ScPtSn (P-62c): theory against experiment

Volume
- calculated, GGA-PBEsol: 19.04 Å³/atom
- calculated, r²SCAN+rVV10: 19.24 Å³/atom
- calculated, r²SCAN: 19.45 Å³/atom
- calculated, GGA-PBE: 19.82 Å³/atom
- lab: 19.13 Å³/atom (diffraction)